Simulation summary

- Al2GeSiO7(010) surface (Cm), 7.8 Å film: DFT (LDA) calculated Eg 2.9 eV
- LaB6(111) surface (Pm-3m), 11.9 Å film: DFT (LDA) mean density of states in a window of roughly ±0.2 eV centred on EF 0.125 states/eV per atom
- Si2CGe (P3m1), neutral Si vacancy (next to 4 Ge), 32-atom cell, from the pure elements: PET-OMAD-S (machine-learned potential) formation energy E_f -1.4 eV
- zinc-blende GaP, point defect Si_{Ga}, 12.5% Si: DFT-PBEsol (remark: doubtful) net spin magnetization integrated over the cell 0.166 μB, highest spin magnetic moment among all atomic sites 0.005 μB
- GeC3 (P-4m2): GFN1-xTB (tight binding) G_Hill 201.1 GPa, aggregate Young's modulus Y (VRH) 490.5 GPa, Hill-averaged Poisson ratio 0.219, isotropic aggregate VP 10.34 km s⁻¹, transverse sound velocity vt of the polycrystalline aggregate 6.200 km s⁻¹, Debye temperature from elastic constants 995.9 K
- CdSnAs2(11-20) surface (R-3m), 6.0 Å film: DFT (LDA) mean density of states in a window of roughly ±0.2 eV centred on EF 0.810 states/eV per atom
- Bi2InSbTe6 (Pm), sheet, 2 layers: PBE+D3(BJ) (remark: doubtful) valence band maximum below the vacuum level 5.0 eV
- NiAl4(110) surface (I4/m), 8.6 Å film: DFT-PBEsol electron work function 4.4 eV
- TiVO4(010) surface (Cmmm), 6.6 Å film: DFT-PBE (remark: doubtful: the gap is so narrow that the bands may be crossed or inverted) calculated Eg 0.0 eV
- Ruddlesden–Popper KLaTiO4: DFT (r2SCAN) ΔHf -3.3 eV atom⁻¹
- As2Te3 (C2/m), neutral point defect As_{Te} (site 3 of 3), 30-atom cell: PBE+D3(BJ) average outward displacement of the defect's nearest neighbors -0.212 Å, maximum displacement of a host atom from its unrelaxed position 0.233 Å
- Li2CuO2 (Immm): WC (remark: doubtful) highest spin magnetic moment among all atomic sites 0.000 μB [experiment: ordered moment = 0.963 μB (orthorhombic Immm, single crystal, for Cu, 2 K, single-crystal neutron diffraction)]
- ReRu(10-10) surface (R-3m), 6.3 Å film: PET-OMat-S (machine-learned potential) E_surf 2.9 J/m²
- VCoSi (F-43m), (110) surface, 7.7 Å film: DFT (r2SCAN) E_surf 3.0 J/m²
- Ga3AlPAs3 (P1), Si substituting for Al, 1 in 4: DFT (LDA) calculated largest gap near EF 0.434 eV, calculated E_gap (HOMO-LUMO) 0.000 eV
- MoW3Se6Te2, sheet: DFT-PBE reciprocal of the direction-averaged inverse hole effective mass 0.488 m_e
- Sc3Al2N5 (C2/m), (100) surface, 17.6 Å film: PET-OMAD-S (machine-learned potential) E_surf 3.0 J/m²
- CoCuSi2 (Pmc21), point defect Al_{Co}, 1 in 8: DFT-PBEsol mean density of states in a window of roughly ±0.4 eV centred on EF 0.369 states/eV per atom
- BiSbTe3 (P2/m), sheet, 1 layer: hybrid DFT (HSE06) calculated direct band gap 1.372 eV
- WN (P3m1), neutral point defect Vac_{W}, 36-atom cell, N-rich: DFT-PBEsol formation energy E_f 1.9 eV
- beta-InGaO3(100) surface, 19.1 Å film: DFT-PBEsol E_surf 0.5 J/m²
- ZnGeN2 (R-3m), point defect In_{Zn}, 1 in 7: optB88-vdW calculated largest gap near EF 0.573 eV, calculated E_gap (HOMO-LUMO) 0.000 eV [experiment: undoped ZnGeN2 (beta-NaFeO2-type orthorhombic, Pna21): band gap = 3.4 eV (powder, UV-vis diffuse reflectance)]
- ordered Sn0.5Si0.5O2(110) surface (C2221), 5.1 Å film: PW91 calculated direct band gap 2.899 eV
- SrF2 (I4/mmm), neutral point defect Vac_{Sr}, under -2.25% of biaxial strain in the (001) plane, 24-atom cell: DFT-PBEsol net spin magnetization integrated over the cell 2 μB, highest spin magnetic moment among all atomic sites 0.145 μB
- Sn2GeSi21 (Cm): DFT-PBEsol density 2.946 g cm⁻³, average nearest-neighbor distance ⟨dNN⟩ 2.368 Å, unit cell dimension a 14.52 Å, cell parameter along the b axis 11.70 Å, lattice constant c 6.738 Å, β (conventional cell) 117.5 °
- Zr3Ti4NbN8 (Pm): vdW-DF-C09 mean density of states in a window of roughly ±0.4 eV centred on EF 0.392 states/eV per atom
- NaLi2Rh3O6 (C2/m): DFT-PBE (remark: doubtful) reciprocal of the direction-averaged inverse hole effective mass 3.437 m_e
- CdSnS2 (R3m): rev-vdW-DF2 cell volume per atom 28 Å3/atom
- Zr2Rh2BiSb (R3m), point defect Pb_{Bi}, 1 in 4: DFT-PBE energy of substitution 0.9 eV
- ordered Sn0.25Si0.25Ge0.5 (P3m1): DFT-PBEsol unit cell dimension a 4.103 Å, lattice constant c 20.38 Å
- CuC2N2S2, Li substituting for Cu in a sheet, 1 in 5: RPBE (remark: doubtful: it includes the strain energy of another functional's geometry) energy of substitution -1.8 eV
- Ni (Fm-3m): DFT-PBE total magnetic moment per atom 0.6 μB per atom [experiment: saturation moment per atom = 0.606 μB (at absolute zero)]